evGW0 run on trigonal ZrSeS (space group P3m1), geometry: r2SCAN-rVV10 finished: theoretical band gap = 1.68 eV [expt.: ZrSeS (P-3m1): band gap = 1.46 eV (single crystal, n-type, approximate)]
HSE06 run on Sr2ZnSn2OS6 (space group P-421m) finished: theoretical band gap = 3.18 eV [expt.: band gap = 3.52 eV]
r2SCAN0 run on Na2In2GeS6 (space group Cc), on the r2SCAN+rVV10 structure finished: theoretical band gap = 4.34 eV [expt.: band gap = 3.17 eV (powder, 298 K, UV-vis diffuse reflectance)]
B3LYP run on A15 V3Ge (space group Pm-3n) finished: theoretical band gap = 0.00 eV [expt.: band gap = 0 eV (A15, a metal, no gap)]
G0W0@PBE run on rocksalt sodium bromide (space group Fm-3m), geometry: r2SCAN-rVV10 finished: theoretical band gap = 6.91 eV [expt.: band gap = 7.5 eV (rock-salt, approximate)]
HSE06+D3 run on tetragonal ZnTa2O6 (zinc tantalate) (space group P4_2/mnm) finished: theoretical band gap = 4.59 eV [expt.: ZnTa2O6 (Pbcn): band gap = 4.36 eV]
PBE0 run on NaSb (space group P21/c) finished: theoretical band gap = 1.51 eV [expt.: band gap = 0.82 eV]
HSEsol run on tetragonal CuAs2O4 (copper(II) metaarsenite) (space group P4_2/mbc) finished: theoretical band gap = 3.41 eV
HSE06 run on orthorhombic WTe2 (tungsten(IV) telluride) (space group Pmn2_1) finished: theoretical band gap = 0.00 eV [expt.: WTe2 (1T' monolayer, Pmn21): band gap = 0.06 eV (monolayer, film, doped, ARPES)]
HSEsol run on Na2ZnGe2Se6 (space group I4/mcm) finished: theoretical band gap = 2.29 eV [expt.: Na2ZnGe2Se6 (tetragonal): band gap = 2.36 eV]
r2SCANh run on orthorhombic K4Nb6O17 (tetrapotassium hexaniobate) (space group Pna2_1) finished: theoretical band gap = 4.17 eV [expt.: band gap = 3.3 eV (layered photocatalyst)]
r2SCAN0 run on monoclinic In4P6S18 (space group P2_1/c) finished: theoretical band gap = 3.53 eV
DD-RSH-CAM with spin-orbit coupling run on AgSbO3 (space group Fd-3m), on the r2SCAN structure finished: theoretical band gap = 3.42 eV [expt.: band gap = 2.3 eV (powder, spectroscopic ellipsometry)]
r2SCAN+D4 run on α-strontium metasilicate finished: theoretical band gap = 5.36 eV
PBE run on NdPO4 (space group P21/c) (remark: 4f levels left out) finished: theoretical band gap = 5.68 eV
PBE0 run on alpha-calcium silicon nitride finished: theoretical band gap = 5.50 eV [expt.: optical gap = 4.16 eV (orthorhombic, powder, diffuse reflection spectrum)]